First-principles data

At the HSE06 hybrid DFT level, MnF₃ [C2/c, #15] (moments aligned ↑↑↓↓) shows a net spin moment of 0.0 Bohr magnetons per atom.
According to GAM, BaVH6 [R-3] (remark: doubtful) has a net spin moment of 0.1 Bohr magnetons per atom.
According to DFT-LDA, PtFeBaO₆ [P3̄1c, #163] (moments aligned ferromagnetically) has a net spin moment of 0.2 Bohr magnetons per atom.
According to rVV10, OsNa₂Cl₆ [R3̄, #148] ((0001)-plane biaxial strain: -1.5%) has a net spin moment of 0.2 Bohr magnetons per atom.
According to optB86b-vdW, Cu₇V [Fm3̄m, #225] has a net spin moment of 0.4 Bohr magnetons per atom.
At the r2SCAN meta-GGA level, Ni₃Cu₃Co₂ [Pm, #6] shows a net spin moment of 0.7 Bohr magnetons per atom.
According to MS-B86bl, Mn₂NdBaO₅ [P4/mmm, #123] has a net spin moment of 1.3 Bohr magnetons per atom.
At the HSE06 hybrid DFT level, MnMo₂S₂Se₄ [P3m1, #156] (remark: not the ground state) shows a net spin moment of 0.3 Bohr magnetons per atom.
According to LDA+U, wolframite-type NbFeO₄ ((001)-plane biaxial strain: -2%) has a net spin moment of 0.8 Bohr magnetons per atom.
At the HSE06+D3(BJ) level, ordered WVS₀.₅Se₃.₅ [P3m1, #156] shows a net spin moment of 0.2 Bohr magnetons per atom.
At the rVV10 level, Fe₄PbAs₁₀O₂₂ [P1̄, #2] (remark: not the ground state) shows a net spin moment of 0.5 Bohr magnetons per atom.
At the GGA-PBEsol level, Co₂Fe₂Mn [Fmm2, #42] (shear strain of +3.38% between the [010] and [001] directions) shows a net spin moment of 1.9 Bohr magnetons per atom.
At the GGA-PBEsol level, Mn₅Pb₃S₈ [P3m1, #156] (remark: not the ground state) shows a net spin moment of 1.5 Bohr magnetons per atom.
According to vdW-DF-cx, GaMn₂Ta [P4/mmm, #123] (+3.6% biaxial strain in (001), no Poisson relaxation) has a net spin moment of 0.5 Bohr magnetons per atom.
According to rMS-RPBEl, MnTe2 [R-3m] (-2.4% biaxial strain in the (0001) plane) has a net spin moment of 1.0 Bohr magnetons per atom.
According to mBJ, beta-CrPO₄ (↑↓↑↓ spin stacking of (001) planes) has a net spin moment of 0.0 Bohr magnetons per atom.
According to optB88-vdW, cubic FeSrO₃ ((111)-plane biaxial strain: +2%) has a net spin moment of 0.7 Bohr magnetons per atom. Measurements on unstrained FeSrO3 (Pm-3m) find a saturation moment per atom of 0.7 μB (in a saturating field, 4 K, pulsed-field magnetization along [111]).
According to DFT-LDA, Cu₇Nb [Fm3̄m, #225] (remark: doubtful: the smearing may have much effect on the result) has a net spin moment of 0.0 Bohr magnetons per atom.
At the DFT-LDA level, Rh₃Cr [Pm3̄m, #221] (+3.6% [111] uniaxial strain) shows a net spin moment of 0.3 Bohr magnetons per atom.
At the PBEsol+U level, BaPbUCoO6 [P4/nmm] (remark: doubtful) shows a net spin moment of 0.3 Bohr magnetons per atom.
At the HISS level, Ag₆Ti₂HfMg₃ [Cmmm, #65] shows a net spin moment of 0.3 Bohr magnetons per atom.
At the HSE06 hybrid DFT level, W2VSe6 [C2/m] shows a net spin moment of 0.1 Bohr magnetons per atom.
According to PBEsol+SOC, VPb₂O₄ [I4/mmm, #139] (cell parameters taken from Ba₂VO₄) has a net spin moment of 0.1 Bohr magnetons per atom.
At the WC level, Mn3PbGe2 [P6/mmm] shows a net spin moment of 0.9 Bohr magnetons per atom.